| Formula | Space group | System | Method | Result | lab value |
|---|---|---|---|---|---|
| YB4 (yttrium tetraboride) | P4/mbm, no. 127 | Vac_B[0] (site 1 of 3), supercell of 40 atoms, under yttrium-rich conditions | r2SCAN | ΔEf 2.07 eV | - |
| W (tungsten) | - | - | r2SCAN | Poisson's ratio (Hill) 0.290; longitudinal sound speed in the polycrystalline material 5.275 km/s; transverse wave speed cT in a polycrystalline solid 2.871 km/s; θD^el 379.1 K | Poisson's ratio 0.28 (polycrystal, 295 K), longitudinal speed of sound 5.17 km/s, transverse speed of sound 2887 m/s, or 2.887 km/s (293 K), Debye temperature 312 K (298 K) |
| (010) MnP-type cobalt arsenide surface | - | slab thickness = 3.4 Å | PW91 | theoretical energy gap 0.00 eV | bulk CoAs (Pnma): band gap 0 eV (a metal, no gap) |
| Ni2In3 | P-3m1, no. 164 | - | PBE | unit cell dimension a 4.433 Å; lattice constant c 5.371 Å; D_calc 8.391 g cm⁻³; average nearest-neighbour interatomic distance 2.661 Å; minimum interatomic distance 2.659 Å | a = 4.39, c = 5.3 Å (δ', D5_13) |